{"compound": "PdPbO2", "space_group": "Imma", "method": "HSEsol", "remark": "doubtful: the average over energy may be far from the value at the Fermi level itself, and can even change the other way", "density of states within about 0.4 eV of the Fermi level [states/eV per atom]": 0.004}
{"compound": "SnGe3", "space_group": "Cm", "system": "B_{Ge} (site 10 of 12), site fraction 1/36", "method": "hybrid DFT (HSE06)", "remark": "doubtful: it includes the strain energy of another functional's geometry", "substitution energy [eV]": 1.61}
{"compound": "MoRu6Al5", "space_group": "Immm", "system": "(001) surface, 6.3 Å film", "method": "HISS", "calculated band gap [eV]": 0.00}
{"compound": "LiScIrSb", "space_group": "F-43m", "system": "(110) surface, 4.5 Å film", "method": "DFT (r2SCAN)", "work function [eV]": 2.53}
{"compound": "Ba3Ca3As2P4", "space_group": "P-62m", "system": "Lu substituting for Ba, 11.1% Lu", "method": "DFT (PBEsol)", "calculated gap between filled and empty levels [eV]": 0.000}
{"compound": "Bi2Ge3O9", "space_group": "P6_3/m", "system": "Zn_{Bi}, site fraction 1/4", "method": "DFT (r2SCAN)", "remark": "doubtful: the moment doesn't fit the electron count, so bands are partly filled on this k-mesh", "net spin moment of the cell [μB]": 0.824, "largest spin moment on one atom [μB]": 0.108}
{"compound": "SnTa3", "space_group": "P4/mmm", "system": "neutral V_{Ta} (site 1 of 2), 32-atom supercell, Sn-rich conditions", "method": "hybrid DFT (HSE06)", "remark": "doubtful: it includes the strain energy of another functional's geometry", "formation energy [eV]": 2.57}
{"compound": "Pd3V(0001) surface", "space_group": "P6_3/mmc", "system": "t_film = 4.4 Å", "method": "HISS", "remark": "doubtful", "work function [eV]": 4.80}
{"compound": "NiPd2Pt2Co3", "space_group": "P-4m2", "system": "Cu_{Pd}, site fraction 1/8", "method": "r2SCAN+rVV10", "density of states within about 0.4 eV of the Fermi level [states/eV per atom]": 0.864, "spin polarisation near the Fermi level [%]": -65.72, "net spin moment of the cell [μB]": 34.03, "largest spin moment on one atom [μB]": 2.211}
{"compound": "RhNaRb2F6(1 1 0) surface", "space_group": "Fm-3m", "system": "t_film = 12.0 Å", "method": "DFT-LDA", "ionization energy [eV]": 4.85}
{"compound": "HgNaRb2F6", "space_group": "I4/m", "method": "DFT (PBEsol)", "lowest optical phonon at the zone centre (negative if imaginary) [cm⁻¹]": 32.04}
{"compound": "YbPtGe", "space_group": "Pnma", "system": "(001) surface, 7.4 Å film", "method": "hybrid DFT (HSE06)", "calculated band gap [eV]": 0.00, "observed": "bulk YbPtGe (Pnma): band gap 0 eV (a metal, no gap)"}
{"compound": "TiZr2Hf2N5(1 1 0) surface", "space_group": "I4mm", "system": "t_film = 6.7 Å", "method": "vdW-DF-cx", "density of states within about 0.2 eV of the Fermi level [states/eV per atom]": 0.352}
{"compound": "In5Se8", "space_group": "I-4m2", "method": "DFT (r2SCAN)", "density of states within about 0.4 eV of the Fermi level [states/eV per atom]": 0.566}
{"compound": "Zn2MgTe3(0 1 0) surface", "space_group": "Cc", "system": "t_film = 13.2 Å", "method": "HSE12s", "ionization energy [eV]": 5.91}
{"compound": "Co5Ba5O14", "space_group": "P-3m1", "method": "SevenNet-0 (machine-learned potential)", "elastic constant C11 [GPa]": -57.35, "elastic constant C12 [GPa]": 183.9, "elastic constant C13 [GPa]": 26.51, "elastic constant C33 [GPa]": 130.9, "elastic constant C44 [GPa]": -33.36}
{"compound": "AuRbI4O12", "space_group": "C2", "system": "Sn_{I} (site 1 of 2), site fraction 1/8", "method": "hybrid DFT (HSE06)", "remark": "doubtful", "net spin moment of the cell [μB]": 0.000, "largest spin moment on one atom [μB]": 0.000}
{"compound": "Mg5SrP4(11-20) surface", "space_group": "P-3m1", "system": "t_film = 8.4 Å", "method": "DFT (PBEsol)", "electron affinity [eV]": 3.07}
{"compound": "AlGa4N3P2(1 0 0) surface", "space_group": "C2", "system": "t_film = 11.5 Å", "method": "DFT (PBEsol)", "mean distance to the nearest neighbour [Å]": 2.004, "distance between the film's outermost nuclei [Å]": 11.45, "shortest distance between two atoms [Å]": 1.845}
{"compound": "PtCo2Fe13", "space_group": "P4/mmm", "method": "WC", "density of states within about 0.4 eV of the Fermi level [states/eV per atom]": 0.651, "spin polarisation near the Fermi level [%]": -19.89, "largest spin moment on one atom [μB]": 2.661}
{"compound": "AcNaPo2(11-20) surface", "space_group": "R-3m", "system": "t_film = 9.6 Å", "method": "hybrid DFT (HSE06)", "ionization energy [eV]": 4.78}
{"compound": "CoMnO4(1 1 0) surface", "space_group": "Imma", "system": "t_film = 8.0 Å", "method": "DFT (PBEsol)", "remark": "doubtful", "surface energy [J/m²]": 0.85}
{"compound": "Hg3ZnS4", "space_group": "Cm", "method": "MACE-MPA-0 (machine-learned potential)", "volume [Å³ per atom]": 25.2}
{"compound": "V2Rh9Al", "space_group": "P4/mmm", "system": "neutral Rh-on-V antisite, 48-atom cell", "method": "DFT (PBEsol)", "density of states within about 0.4 eV of the Fermi level [states/eV per atom]": 0.867}